Calculated properties

crystal; symmetry; system; method; result; observed
γ''-NbNi3; I4/mmm; -; PBEsol; "lattice constant a 3.589 Å; lattice constant c 7.385 Å; density 9.390 g/cm³; mean distance to the nearest neighbour 2.538 Å"; a = 3.624, c = 7.406 Å (γ'' (body-centred tetragonal))
C6H8O2; C2/c; P = 8 GPa; r²SCAN+D3(BJ); "lattice constant a 18.71 Å; lattice constant b 3.339 Å; lattice constant c 13.90 Å; density 1.739 g/cm³; mean distance to the nearest neighbour 1.094 Å; shortest distance from H to its first shell of neighbours 1.028 Å"; C6H8O2 (C2/c): a = 20.01, b = 4.02, c = 15.82 Å (X-ray rotation and precession photographs, on the paper's own axes)